First-principles data

NbS2H, sheet, two layers, turned 180°, S over S | HSE06+D3 | a: 3.297 Å | out-of-plane distance between the outermost atoms: 10.08 Å | spacing d between monolayer centers in the bilayer: 6.832 Å
tetragonal AlS [I4/mmm, no. 139] | hybrid DFT (HSE06) | a: 3.629 Å | length of lattice vector c: 10.47 Å | calculated density: 2.845 g/cm3 | average nearest-neighbour interatomic distance: 2.332 Å | mean S–neighbor distance (5 nearest neighbors): 2.536 Å
orthorhombic NbPd₂ [Immm, no. 71] | DFT (r2SCAN) | a: 2.827 Å | b: 3.931 Å | length of lattice vector c: 8.422 Å | calculated density: 10.85 g/cm3 | average nearest-neighbour interatomic distance: 2.797 Å | mean Pd–neighbor distance (12 nearest neighbors): 2.805 Å
VRu2Zn [P4/mmm] | DFT (r2SCAN) | a: 2.992 Å | length of lattice vector c: 5.969 Å | calculated density: 9.893 g/cm3 | average nearest-neighbour interatomic distance: 2.576 Å | mean V–neighbor distance (8 nearest neighbors): 2.562 Å
monoclinic Sn₂Ge₂SeSTe₂ [Pm, no. 6] | r2SCAN+rVV10 | a: 4.732 Å | b: 4.061 Å | length of lattice vector c: 11.32 Å | calculated density: 5.718 g/cm3 | average nearest-neighbour interatomic distance: 2.672 Å | ∠(a, c) of the conventional cell: 90.25 °
trigonal Sc₂CuAl₃ [P3m1, no. 156] | DFT (r2SCAN) | a: 4.376 Å | length of lattice vector c: 6.381 Å | calculated density: 3.678 g/cm3 | average nearest-neighbour interatomic distance: 2.662 Å | mean Sc–neighbor distance (14 nearest neighbors): 3.020 Å
HfCoPdIn [P4/nmm] | DFT-PBEsol | a: 4.371 Å | length of lattice vector c: 6.642 Å | calculated density: 12.01 g/cm3 | average nearest-neighbour interatomic distance: 2.703 Å | mean Hf–neighbor distance (13 nearest neighbors): 2.879 Å
orthorhombic BeMg₂SSe₂ [Imm2, no. 44] | hybrid DFT (HSE06) | a: 3.866 Å | b: 3.915 Å | length of lattice vector c: 17.24 Å | calculated density: 3.152 g/cm3 | average nearest-neighbour interatomic distance: 2.371 Å | mean Mg–neighbor distance (4 nearest neighbors): 2.510 Å
BSe, 2D sheet, bilayer, parallel stacking, Se over B | HSE06+D3 | a: 3.219 Å | average nearest-neighbour interatomic distance: 1.894 Å | out-of-plane distance between the outermost atoms: 10.92 Å | spacing d between monolayer centers in the bilayer: 7.355 Å
tetragonal CuO [P4₂/mmc, no. 131] | DFT (r2SCAN) | a: 2.894 Å | length of lattice vector c: 5.126 Å | calculated density: 6.155 g/cm3 | average nearest-neighbour interatomic distance: 1.933 Å | mean Cu–neighbor distance (4 nearest neighbors): 1.933 Å; vs experiment: CuO (monoclinic, C2/c): density 6.45 g/cm³ (293 K)
KNbO3 [Pm-3m] | hybrid DFT (HSE06) | a: 3.980 Å | calculated density: 4.741 g/cm3 | average nearest-neighbour interatomic distance: 2.155 Å | mean K–neighbor distance (12 nearest neighbors): 2.814 Å; vs experiment: a = 4.007 Å (perovskite, single lattice constant given, cubic cell implied), density 4.634 g/cm³ (cubic perovskite, calculated from crystal structure)
Sc3Sb2Te [P-3m1] | DFT (r2SCAN) | a: 4.164 Å | length of lattice vector c: 10.20 Å | calculated density: 5.486 g/cm3 | average nearest-neighbour interatomic distance: 2.916 Å | mean Sb–neighbor distance (6 nearest neighbors): 2.912 Å
ErHCl, 2D sheet | rVV10 | a: 3.803 Å | out-of-plane distance between the outermost atoms: 6.186 Å
cubic Y₃HfO [Pm3̄m, no. 221] | DFT-PBEsol | a: 4.754 Å | calculated density: 7.127 g/cm3 | average nearest-neighbour interatomic distance: 2.574 Å | mean Hf–neighbor distance (12 nearest neighbors): 3.362 Å
delta-AuSn [P6₃/mmc, no. 194] | DFT (r2SCAN) | a: 4.353 Å | length of lattice vector c: 5.609 Å | calculated density: 11.39 g/cm3 | average nearest-neighbour interatomic distance: 2.841 Å | mean Sn–neighbor distance (6 nearest neighbors): 2.878 Å; vs experiment: a = 4.31, c = 5.51 Å (NiAs type), density 11.833 g/cm³ (287.8 K, specific gravity of alloy at this composition)
orthorhombic Ca₂Ga₄SnGe [Cmmm, no. 65] | DFT (r2SCAN) | a: 8.686 Å | b: 8.805 Å | length of lattice vector c: 4.421 Å | calculated density: 5.406 g/cm3 | average nearest-neighbour interatomic distance: 3.054 Å | mean Ga–neighbor distance (12 nearest neighbors): 3.104 Å
L21 CrCo₂In | DFT-PBEsol | a: 5.884 Å | calculated density: 9.281 g/cm3 | average nearest-neighbour interatomic distance: 2.548 Å | mean Co–neighbor distance (8 nearest neighbors): 2.548 Å; vs experiment: a = 6.06 Å (powder diffraction)
cubic RhIn₂ [Fm3̄m, no. 225] | DFT (r2SCAN) | a: 6.331 Å | calculated density: 8.706 g/cm3 | average nearest-neighbour interatomic distance: 2.741 Å | mean Rh–neighbor distance (8 nearest neighbors): 2.741 Å
hexagonal HfZrCS [P6̄m2, no. 187] | DFT (r2SCAN) | a: 3.403 Å | length of lattice vector c: 12.11 Å | calculated density: 8.579 g/cm3 | average nearest-neighbour interatomic distance: 2.393 Å | mean S–neighbor distance (6 nearest neighbors): 2.676 Å
SiS₂, 2D sheet, bilayer, parallel stacking, S above subsurface S | HSE06+D3 | a: 3.258 Å | average nearest-neighbour interatomic distance: 2.289 Å | out-of-plane distance between the outermost atoms: 8.622 Å | spacing d between monolayer centers in the bilayer: 6.014 Å
hexagonal TiSe [P6̄m2, no. 187] | DFT (r2SCAN) | a: 3.420 Å | length of lattice vector c: 3.383 Å | calculated density: 6.144 g/cm3 | average nearest-neighbour interatomic distance: 2.600 Å | mean Se–neighbor distance (6 nearest neighbors): 2.600 Å
orthorhombic V₂B₃ [Cmcm, no. 63] | DFT (r2SCAN) | a: 3.022 Å | b: 18.34 Å | length of lattice vector c: 2.970 Å | calculated density: 5.421 g/cm3 | average nearest-neighbour interatomic distance: 1.938 Å | mean V–neighbor distance (7 nearest neighbors): 2.257 Å; vs experiment: a = 3.06, b = 18.429, c = 2.984 Å (diffraction, on the paper's own axes)
orthorhombic Pd₅Sn [Cmmm, no. 65] | DFT (r2SCAN) | a: 4.067 Å | b: 11.43 Å | length of lattice vector c: 4.051 Å | calculated density: 11.48 g/cm3 | average nearest-neighbour interatomic distance: 2.779 Å | mean Pd–neighbor distance (12 nearest neighbors): 2.813 Å
NbTaAl [P63/mmc] | DFT (r2SCAN) | a: 4.656 Å | length of lattice vector c: 5.454 Å | calculated density: 9.757 g/cm3 | average nearest-neighbour interatomic distance: 2.701 Å | mean Al–neighbor distance (11 nearest neighbors): 2.873 Å